Crystal, Symmetry, System, Theory, Remark, Result, lab value
WBi2O6, Aea2, at a pressure of 8 GPa, hybrid DFT (HSE06), -, calculated smallest direct gap 2.774 eV, -
SrS2, I4/mcm, at 3 GPa, HSE12, -, calculated smallest direct gap 3.219 eV, -
Mg2SeTe, I-42d, -1.5% biaxial strain in the (100) plane, HSE03, -, calculated smallest direct gap 3.039 eV, -
TlAlK2I6, R3, fixed K2ScTlI6 cell, SCAN, -, calculated smallest direct gap 2.447 eV, -
InB3N4, Cm, (001) plane strained biaxially by -1%, GW (G0W0 from r2SCAN), -, calculated smallest direct gap 1.536 eV, -
AlIn4P5, I-4m2, -, B3PW91, -, calculated smallest direct gap 2.115 eV, "Al0.2In0.8P (P63mc): band gap = 1.8 eV (nanostructure, 300 K, broad cathodoluminescence peak assigned to the shell)"
ZnPb4S3Se2, R3m, fixed Pb4CdS3Se2 cell, hybrid DFT (HSE06), -, calculated smallest direct gap 1.187 eV, -
Al4Ba3O9, R-3m, -, hybrid DFT (HSE06), -, calculated smallest direct gap 5.713 eV, -
LiSiNO, R3m, -, rSCAN, -, calculated smallest direct gap 5.343 eV, -
AlAgSe2, P-4m2, (001) plane strained biaxially by +1.2%, hybrid DFT (HSE06), -, calculated smallest direct gap 1.779 eV, "unstrained AlAgSe2 (chalcopyrite, I-42d): band gap = 2.55 eV"
KBe2BO3F2, R32, -, hybrid DFT (HSE06), -, calculated smallest direct gap 7.871 eV, optical gap = 8.43 eV (UV absorption edge)
GeS2, P63mc, -, rVV10, -, calculated smallest direct gap 0.670 eV, -
NaCl-type SrO, -, (001) plane strained biaxially by -1.6%, r2SCAN+D3(BJ)-ATM, -, calculated smallest direct gap 3.769 eV, "SrO (Fm-3m): smallest direct gap = 5.79 eV (at X, at an unstated temperature, by optical measurements, on a single crystal)"
AgCN, P6mm, -, sX-LDA, -, calculated smallest direct gap 4.239 eV; hole mass (harmonic mean over directions) 1.178 m_e; elastic constant C11 20.66 GPa; elastic constant C12 11.69 GPa; elastic constant C13 1.67 GPa; elastic constant C33 465.6 GPa, -
Pb2SnSSe2, P-3m1, -, DFT (r2SCAN), -, calculated smallest direct gap 0.286 eV, -
Cd3MgSeTe2S, Pm, -, hybrid DFT (HSE06), -, calculated smallest direct gap 1.227 eV, -
NbAs2, C2/m, (001) plane strained biaxially by +0.5%, r2SCANh+SOC, doubtful, calculated smallest direct gap 0.399 eV, -
GeSnSSe, Cm, -, hybrid DFT (HSE06), doubtful: it relaxed to a cell whose proportions differ from the given one's by over 8%, calculated smallest direct gap 1.529 eV; hole mass (harmonic mean over directions) 0.451 m_e, -
Mg5CaSe6, C2/m, at a pressure of 8 GPa, hybrid DFT (HSE06), -, calculated smallest direct gap 3.718 eV, -
AgMgCl3, P-31m, (11-20) plane strained biaxially by +2.4%, TASK, -, calculated smallest direct gap 4.815 eV, -
ZnSiPAs, I2_12_12_1, -, ωB97X, -, calculated smallest direct gap 6.182 eV, -
Sn4SSeTe2, R3m, "+3.6% biaxial strain in the (11-20) plane, other dimensions held", revPBE0, "doubtful: the cells may differ in a second way, such as a distortion that only some of them made, so their differences needn't come from the stated change", calculated smallest direct gap 1.375 eV; energy relative to the unstrained cell 14.30 meV/atom, -
NbRb3SeTe3, R3m, "+2.4% biaxial strain parallel to (0001), zero out-of-plane strain", GLLB-SC, -, calculated smallest direct gap 2.341 eV, -
wurtzite BeTe, -, -, hybrid DFT (HSE06), -, calculated smallest direct gap 3.571 eV, BeTe (F-43m): smallest direct gap = 4.2 eV
TiSrF6, R-3m, (0001) plane strained biaxially by -1.5%, hybrid DFT (HSE06), -, calculated smallest direct gap 6.666 eV, -
CsTlSe, C2/m, -, TPSSh, -, calculated smallest direct gap 2.221 eV, -
La2SeF2Cl2, R-3m, -2.4% uniaxial strain along [1-100], DD-r2SCANH+SOC, -, calculated smallest direct gap 4.476 eV, -
GaAl3In2As4P2, Cm, at a pressure of 1 GPa, N12, -, calculated smallest direct gap 0.791 eV, -
LaK2RbBr6, R3, (0001) plane strained biaxially by -0.5%, DFT (PBEsol), -, calculated smallest direct gap 4.184 eV, -
ZnSnS2, P6_3mc, -, PBE0, -, calculated smallest direct gap 2.833 eV, -
B-type Y2O3, -, sheared by +2.25% between the [100] and [010] axes, DD-RSH-CAM, -, calculated smallest direct gap 7.260 eV, "unstrained Y2O3 (cubic, Ia-3): band gap = 5.6 eV"
GaIn4As5, Imm2, -, hybrid DFT (HSE06), -, calculated smallest direct gap 0.496 eV, "In0.8Ga0.2As (alloy, zinc blende, F-43m): band gap = 0.56 eV (film, 77 K, photoluminescence)"